DFT results

Task: estimate the HSE06+D3 result for Sb2S3 (Pnma).
Answer: volume 23 Å3/atom
When it is measured, the volume is 24.37 Å³/atom (diffraction).

Task: estimate the PBEsol result for Ba4Nb25O40 (P2/m).
Answer: volume 13 Å3/atom

Q: What does r2SCAN+rVV10 give for Cd2TeS (I-42d)?
A: The volume is 29 Å3/atom.

Task: estimate the HSE06 result for BaCuScS3 (Cmcm).
Answer: volume 21 Å3/atom